DFT results

formula; symmetry; case; method; remark; result; measured
Ruddlesden-Popper Sr2TiO4; I4/mmm; -; DFT (LDA); -; volume 13.1 Å³/atom; volume 13.58 Å³/atom (diffraction)
InGaN₂; P3m1; under 8 GPa; GFN1-xTB (tight binding); -; volume 13.9 Å³/atom; -
PbMgFeH₆; F4̄3m; under 8 GPa; DFT-PBEsol; -; electron band mass 0.69 m0; -
Cd₄SeTe₃; Cm; under biaxial strain of -1.2% in the (100) plane; DFT-r2SCAN; -; "reciprocal of the direction-averaged inverse hole effective mass 0.240 m0; strain energy per atom 2.563 meV atom⁻¹; average in-plane stress (tensile positive) -0.910 GPa"; -
Ba₃ZrTi₂O₉; Cmm2; under biaxial strain of +1.6% in the (100) plane; DFT-PBEsol; doubtful; reciprocal of the direction-averaged inverse hole effective mass 1.255 m0; -
spinel manganese dioxide; -; -; DFT-r2SCAN; not the ground state; volume 10.8 Å³/atom; MnO2 (P42/mnm): volume 9.24 Å³/atom (diffraction)
lithium thioindate; R3m; -; PET-OMat-S (machine-learned potential); -; "C44 11.09 GPa; VRH Poisson's ratio 0.296; polycrystalline longitudinal elastic wave velocity vl 3.985 km/s; aggregate shear-wave velocity VS 2.147 km/s; θD from elastic constants 249.3 K"; -
Mg2AsBr; R3m; -; r²SCAN+D3(BJ); -; electron band mass 0.19 m0; -
nickel bromide; R3̄m; -; WC; -; "reciprocal of the direction-averaged inverse hole effective mass 0.912 m0; largest local magnetic moment (spin contribution) 1.384 Bohr magnetons"; ordered moment 2 μB (for Ni)
WSSe; -; two-dimensional structure; GFN1-xTB (tight binding); -; lowest ω_opt(Γ) (< 0 if imaginary) 212.7 cm-1; -
TlCl; Cmcm; -; LDA+SOC; -; volume 27.0 Å³/atom; TlCl (Pm-3m): volume 29.68 Å³/atom (diffraction)
NbTiN2; P4/mmm; -1% biaxial strain in the (100) plane; rev-vdW-DF2; -; volume 10.1 Å³/atom; -